DFT results

We ran optB88-vdW on Zr₂CoAs₂ (space group No. 194) and found that its net spin moment is 0.10 μB/atom.
We ran HSE06 on PuGe (space group No. 62) (biaxially strained by +1.5% in the (100) plane, cell otherwise fixed) and found that its net spin moment is 2.92 μB/atom.
When Ta₂CrS₆ (space group No. 162) is calculated with rev-vdW-DF2, the net spin moment is 0.22 μB/atom.
We ran r²SCAN on Ti₂NbTe₄ (space group No. 12) (remark: doubtful: the cells may be in different spin or electronic states, so their differences needn't come from the stated change) and found that its net spin moment is 0.08 μB/atom.
We ran r²SCAN on nickel titanate (NiTiO₃) (space group No. 155) (biaxial ε∥ = -4.5%, (0001) plane) (remark: not the ground state) and found that its net spin moment is 0.40 μB/atom. Experimentally, unstrained NiTiO3 (R-3) has a saturation moment per atom of 0.446 μB (in a saturating field, 1.5 K, pulsed-field magnetisation).
We ran PBEsol on Ti₂Ir₅Mn (space group No. 38) and found that its net spin moment is 0.36 μB/atom.
We ran PBEsol on MgLi5Mn3Ni3 (space group Imm2) and found that its net spin moment is 1.04 μB/atom.
When Sc₃TiO (space group No. 221) (using the Sc₃SnO cell parameters) is calculated with PBEsol, the net spin moment is 0.38 μB/atom.
When L12 PtNi₃ (biaxially strained by +2% in the (111) plane, cell otherwise fixed) is calculated with PBEsol+SOC, the net spin moment is 0.57 μB/atom. Measurements on unstrained PtNi3 (Cu3Au type (L1_2), ordered, Pm-3m) find a saturation moment per atom of 0.38 μB (annealed, ordered; extrapolated to 0 K).
We ran WC on H₄FeO₂Br₂ (space group No. 12) (udud magnetic order) and found that its net spin moment is 0.00 μB/atom.
We ran TM on MnN (space group I4/mmm) and found that its net spin moment is 0.00 μB/atom.
When MnIrZn4 (space group Immm) is calculated with r²SCAN (remark: not the ground state), the net spin moment is 0.70 μB/atom.